Simulation summary

Crystal & Space group & System & Method & Remark & Result & experiment \\
\hline
arsenopyrite-type IrN$_{2}$ & - & - & HSE06 & - & computed band gap 1.1 eV & - \\
Lu3HgN & Pm-3m & (210) surface & r2SCAN & - & surface energy 1.7 J/m² & - \\
CaLa$_{2}$Te$_{4}$ & P2/m & (111) face & r2SCAN+rVV10 & - & ionization energy 5.1 eV & - \\
PtSeS & P3m1 & (11-20) surface & RPBE & on (11−20), C next to Pt, O to S & energy of CO2's fragments side by side in RPBE 0.83 eV & - \\
ordered In$_{0.75}$Ga$_{1.25}$O$_{3}$ & Ia$\bar{3}$d & nickel in an interstitial position (Ni$_{\mathrm{i}}$) & the study of a defect (r2SCAN, against HSE06's band edges) & - & defect's formation energy in mid-gap, under the growth that favours it 0.11 eV; interstitial's formation energy in mid-gap, from its element 0.11 eV & - \\
MoSi2-type Ti$_{2}$Zn & - & - & r2SCAN & - & computed band gap 0.0 eV & - \\
ordered In$_{0.75}$Al$_{0.25}$P & P$\bar{4}$3m & - & r2SCANh & - & computed band gap 2.2 eV & In0.75Al0.25P (alloy, P63mc): band gap 2.05 eV (nanostructure, 300 K, cathodoluminescence) \\
BaEr$_{2}$Te$_{4}$ & Pnma & - & the study of doping limits (r2SCAN+rVV10, against HSE06's band edges) & - & n-type doping limit below the conduction-band bottom -0.92 eV; p-type doping limit above the valence-band top -0.63 eV; lower doping limit -0.92 eV & - \\
pyrite-type CdS$_{2}$ & - & carriers: holes & HSE06 with spin-orbit coupling where it matters, at 300 K & - & density-of-states mass of the holes in HSE06 1.45 mₑ & - \\
TiNbN$_{2}$ & P4/mmm & dilute S dopant & r2SCAN & - & heat of solution of S on N's site 0.08 eV; heat of solution of S on N's site at saturation 2.00 eV; change of volume by one atom of S on N's site 10.9 Å³ & - \\
monoclinic La$_{2}$SiO$_{5}$ & - & - & r2SCAN+U ΔSCF, scaled to measurement & - & estimated energy of Ce³⁺'s lowest 4f-5d absorption 3.47 eV & - \\
Cs$_{3}$(SeH)Se & P2$_{1}$/c & (010) face & r2SCAN+rVV10 & - & surface energy 0.2 J/m² & - \\
HfRhGa$_{2}$ & Cmcm & - & r2SCAN & - & formation energy -0.7 eV per atom & - \\
CaZnSe$_{2}$ & P$\bar{4}$m2 & - & r2SCAN+rVV10 & - & depth of the self-trapped hole's level 0.77 eV; hole self-trapping energy 0.14 eV & - \\
BiPd$_{2}$Te$_{2}$ & P6$_{3}$/mmc & - & r2SCAN+rVV10 & - & magnetic moment 0.0 μB per atom & - \\
Yb$_{2}$Au$_{3}$Sn$_{2}$ & R$\bar{3}$m & - & r2SCAN+rVV10 & - & shear modulus 30 GPa; Young's modulus 80 GPa & - \\